Computed values

Calculations on rock-salt PbTe [Fm-3m] with r²SCAN+rVV10 yield a volume of 34.2 Å³ per atom. When it is measured, the volume is 33.61 Å³/atom (298 K, diffraction). With r2SCAN, we obtain for hcp Ca [P6<sub>3</sub>/mmc, hexagonal] (unrelaxed symmetry: Cmcm) an electrical resistivity at 300 K of 8.4 μΩ-cm. Experimentally, Ca (Fm-3m) has a resistivity of 3.42 μΩ cm (under normal conditions). Calculations on Ti2HfCN2 [I4/mmm] with optB86b-vdW yield a DOS within ~0.2 eV of E<sub>F</sub> of 0.381 states/eV per atom. With PBEsol+D3(BJ), we obtain for zinc-blende BP [F-43m] (-4.5% biaxial strain in the (111) plane, other dimensions held) an average electron effective mass of 0.34 m_e. Experiment gives unstrained BP (zincblende, F-43m) an electron mass of 0.67 m_e (300 K).